First-principles data

chalcopyrite zinc silicon arsenide, under biaxial strain of -2% in the (001) plane; DFT (PBEsol); atomic volume 21 Å³/atom
trigonal Ta₂W₃C₂N₃ (P3m1); PET-OMAD-S (machine-learned potential); atomic volume 10 Å³/atom
hexagonal TaWCo₆ (P6̄m2); DFT-LDA; atomic volume 11 Å³/atom
monoclinic TaNb₂VC₂ (Cm), uniaxially strained by +2.4% along [100]; r2SCAN meta-GGA; atomic volume 13 Å³/atom
tetragonal HfZr₂SiO₈ (I4̄); MACE-MPA-0+D3(BJ) (machine-learned potential); atomic volume 11 Å³/atom
rhombohedral InScO₃ (R3c); CHGNet 0.3.0 (machine-learned potential); atomic volume 13 Å³/atom
tetragonal Eu₄In₂C (I4₁/amd); PBE+U; atomic volume 30 Å³/atom
monoclinic ordered TiSi₀.₇₅Ge₀.₂₅ (P2/m), uniaxially strained by +1.6% along [001]; SevenNet-l3i5 (machine-learned potential) (remark: doubtful); atomic volume 15 Å³/atom
hexagonal magnesium sulfide (MgS) (P6₃mc), under biaxial strain of -2.4% in the (0001) plane; PET-OMAD-S+D3(BJ) (machine-learned potential); atomic volume 21 Å³/atom; vs lab value: unstrained MgS (Fm-3m): volume 17.61 Å³/atom (diffraction)
monoclinic Nb₂WTiO₈ (Pm), under biaxial strain of +0.8% in the (001) plane; DFT (PBE); atomic volume 12 Å³/atom
HfZr (P-6m2); revPBE; atomic volume 23 Å³/atom
SrO2 (I41/amd); revPBE; atomic volume 20 Å³/atom; vs lab value: SrO2 (I4/mmm): volume 13.76 Å³/atom (diffraction)
monoclinic ordered Ge₂.₅Sn₀.₅N₄ (Pm), under biaxial strain of -0.5% in the (100) plane; PET-OMat-S (machine-learned potential); atomic volume 13 Å³/atom
trigonal Ce₂YLuO₆ (P3m1); DFT (PBEsol); atomic volume 14 Å³/atom
trigonal In₆SbAs₅ (P3m1); GFN1-xTB (tight binding); atomic volume 29 Å³/atom
rhombohedral Y₄Te₃ (R3̄m); rVV10; atomic volume 31 Å³/atom